Calculated properties

monoclinic Zn3Cd3S4Se2 (C2); PET-OMAD-S (machine-learned potential); bulk modulus 63 GPa
trigonal AlGeO3 (P-31m); MACE-MPA-0 (machine-learned potential); formation enthalpy -2.4 eV/atom
rhombohedral AlGa3N4 (R3m); HSE06; calculated minimum direct band gap 3.441 eV [measured: AlGa3N4 (alloy, P63mc): band gap = 3.95 eV (film, 106 nm, 300 K, spectroscopic ellipsometry)]
orthorhombic BiRaO2I (Cmcm), tellurium substituting for iodine (Te_I), site fraction 1/8; r2SCAN+D4; substitutional energy 2.5 eV
orthorhombic FeRuLa2Si4 (Amm2), (010) surface, film 10.5 angstroms in thickness; r²SCAN (remark: doubtful); DOS near EF (about ±0.2 eV) 0.424 states/eV per atom; spin polarization ratio near the Fermi energy -7.00 %; maximum local spin moment 2.495 Bohr magnetons
Mg2La3Au3Sn (Amm2), (010) surface, 13.1 Å film; r²SCAN; surface formation energy 1.1 J/m^2
MnIrCoAl (F-43m), neutral Al vacancy, 32-atom cell, from the pure elements; TM (remark: doubtful: it includes the strain energy of another functional's geometry); defect formation enthalpy ΔHf 4.6 eV
ZrPd2Zn2, (100) film, about 11 Å thick (on the ordered crystal's own axes), with Au for the outermost Pd; PBEsol; workfunction 4.7 eV
tetragonal TiTe (titanium monotelluride) (P4/nmm), nanosheet, number of layers: 2; rVV10; calculated VBM–CBM gap 0.0 eV
tetragonal CuAl2O4 (copper aluminate) (I41/amd), manganese substituting for copper (Mn_Cu), site fraction 1/4; PBEsol; cell parameter a 5.730 Å; c-axis length 8.079 Å; ⟨d⟩ from the doped site to its 4 NNs 1.928 Å; atomic volume change ΔΩ/Ω0 0.611 %
tetragonal Pd3ZrSc2 (P4/mmm), neutral palladium monovacancy (V_Pd) (8-fold site), 24-atom simulation cell; r²SCAN; average outward displacement of the defect's nearest neighbors -0.027 Å; maximum host-atom displacement 0.070 Å
WMoCr (P4/nmm), (100) surface, 7.6 Å film; HSE06 (remark: doubtful: it includes the strain energy of another functional's geometry); surface formation energy 3.8 J/m^2